{"formula": "InPd6Te", "sg": "P4/mmm", "case": "+1% uniaxial strain along [110]", "xc": "MVS", "calculated Eg [eV]": 0.00}
{"formula": "ScSeCl", "sg": "Pmmn", "case": "with the lattice vectors of ScSCl", "xc": "LDA", "calculated Eg [eV]": 0.81}
{"formula": "SrRuFeO6", "sg": "P312", "xc": "B3LYP", "calculated Eg [eV]": 1.76}
{"formula": "Na2CaBe2F8", "sg": "R-3m", "xc": "HSE06", "calculated Eg [eV]": 9.36}
{"formula": "zeta-Ti₄N₃", "xc": "PBEsol", "calculated Eg [eV]": 0.00}
{"formula": "Ca₃Au₂Zn₂Sb₄ (calcium gold zinc antimonide)", "sg": "P3̄m1", "xc": "HSE06", "calculated Eg [eV]": 0.00}
{"formula": "C3H7PO2", "sg": "P-1", "case": "at 1 GPa", "xc": "LDA", "calculated Eg [eV]": 4.07}
{"formula": "cubic double perovskite Ba₂ZnUO₆", "xc": "HSE06", "calculated Eg [eV]": 3.73}
{"formula": "RhSb₃Se₃S₅", "sg": "Cm", "xc": "r2SCAN+rVV10", "calculated Eg [eV]": 0.00}
{"formula": "La₅Nb₂O₁₂ (lanthanum niobium oxide)", "sg": "C2/m", "xc": "r²SCAN", "calculated Eg [eV]": 0.00}
{"formula": "MnAl", "sg": "Pm-3m", "case": "+0.75% uniaxial strain along [111]", "xc": "HSE06", "calculated Eg [eV]": 0.00}
{"formula": "intermetallic SrMnSn", "sg": "P4/nmm", "case": "P = 2 GPa", "xc": "HSE06", "calculated Eg [eV]": 0.20}
{"formula": "BaAu₂SnTe₃Se", "sg": "P1", "xc": "HSE06", "calculated Eg [eV]": 0.39}
{"formula": "MgGeO₃", "sg": "P4mm", "xc": "GW (G₀W₀@PBE)", "calculated Eg [eV]": 3.74, "measured": "MgGeO3 (Pbca): optical gap = 5.68 eV (polycrystal, 295 K, diffuse reflectance)"}
{"formula": "Si6CSn4Ge", "sg": "P1", "case": "-1.5% biaxial strain in the (010) plane, other dimensions held", "xc": "LDA", "calculated Eg [eV]": 0.00}
{"formula": "HfV₂C₂ (hafnium vanadium carbide)", "sg": "Immm", "xc": "r2SCAN+rVV10", "calculated Eg [eV]": 0.00}